Computed values

NiPdSi2 (space group Pmn21), -3.6% biaxial strain in (010), no Poisson relaxation / PBEsol / mean nearest-neighbour distance 2.285 angstrom / shortest Ni–neighbor distance in the first coordination shell 2.270 angstrom / longest Ni bond length in the first coordination shell 2.810 angstrom
SiGe (space group P-6m2), +1.6% (0001) biaxial strain / GW (G0W0@PBE) / calculated bandgap 0.78 eV; vs experiment: Si0.5Ge0.5 (alloy, amorphous): optical gap 1.43 eV (film, hydrogenated a-Si,Ge:H, about 50 at.% Ge, magnetron sputtered, Tauc plot)
NiRuGdSi2 (space group I-4m2), uniaxially strained by +2.25% along [001], zero transverse strain / r2SCAN / magnetic moment per atom 1.45 Bohr magnetons per atom
NbMnAs2 (space group P-3m1), -2% (0001) biaxial strain / PBEsol / ε_⊥ (normal to the (0001) plane) 2.146 %
CsCl-type RuSc, external pressure of 12 GPa / MACE-MPA-0 (machine-learned potential) / V/N 15.5 Å3/atom; vs experiment: RuSc (Pm-3m) at ambient pressure: volume 16.43 Å³/atom (diffraction)
In8GeSiO16 (space group P-1), external pressure of 2 GPa / TPSS / conduction-band effective mass 0.22 m0
Fe4Co5Pt (space group Cmmm) / EAM (force field) (remark: without LO-TO splitting) / ω_max(Γ) 319 1/cm
GeSi3O8 (space group Immm) / HSE06@PBE / calculated bandgap 5.89 eV
WSnO5 (space group I4mm) / HSE06@PBE / calculated minimum vertical band gap 4.012 eV
AgNa4F3Br2 (space group Immm) / PET-MAD-S 1.6+D3(BJ) (machine-learned potential) / ΔH_f -2.11 eV per atom
Sc2O3 (space group R-3c), +2% strain applied along the [0001] axis / PBEsol / lowest zone-center optical phonon frequency (negative if imaginary) 197.9 1/cm / ε_∞ (isotropic average) 4.817 / directionally averaged long-wavelength refractive index 2.195 / extraordinary minus ordinary refractive index -0.067; vs experiment: unstrained Sc2O3 (Ia-3): electronic permittivity 4 (square of refractive index), refractive index 1.96 (polycrystal, at 1060 nm)
CsCl-type CuY, external pressure of 3 GPa / LDA / V/N 18.7 Å3/atom
VNb4N5 (space group R-3m) / PBEsol / N(E) within ~0.2 eV of E_F 0.541 states/eV per atom
AlScO3 (space group R3c), -1% strain applied along the [1-100] axis / r2SCAN / V/N 9.7 Å3/atom; vs experiment: unstrained AlScO3 (Pnma): volume 9.30 Å³/atom (293 K, diffraction)
TiNiSi4 (space group F222) / PBE / ΔH_f -0.20 eV per atom
Pb3S2Se (space group P-3m1) / r2SCAN (remark: doubtful) / conduction-band effective mass 0.15 m0
TiNbO4 (space group I-4m2), +0.8% biaxial strain in the (001) plane / PBEsol / N(E) within ~0.2 eV of E_F 0.603 states/eV per atom / electron spin polarization in an energy window around E_F 63.73 % / maximum site-projected spin moment 0.336 Bohr magnetons
HInO2 (space group Pmn21) / HSE06@PBE / calculated minimum vertical band gap 3.479 eV; vs experiment: optical gap 3.7 eV (at an unstated temperature, by diffuse reflectance, on a powder)
SnC (space group P63mc) / PBEsol / lattice constant a 3.556 angstrom / length of lattice vector c 11.63 angstrom / density 6.817 g/cm3 / mean nearest-neighbour distance 2.177 angstrom
NiCdCl4 (space group C2/m), uniaxially strained by +2.4% along [010], zero transverse strain / rVV10 / mean nearest-neighbour distance 2.487 angstrom / shortest Cl–neighbor distance in the first coordination shell 2.428 angstrom / longest Cl bond length in the first coordination shell 2.665 angstrom
SnCs2BrI5 (space group I4mm), +2.4% biaxial strain in (001), no Poisson relaxation / PBEsol (remark: doubtful: the gap is so narrow that the bands may be inverted) / orientationally averaged effective hole mass (harmonic average) 0.892 m0
Al2MgH8, nanosheet / HSEsol / calculated bandgap 5.77 eV
InCo3Si6 (space group R-3m) / PBE / maximum site-projected spin moment 0.000 Bohr magnetons
GaAlSb2 (space group P-4m2) / HSE06@PBE / calculated bandgap 0.97 eV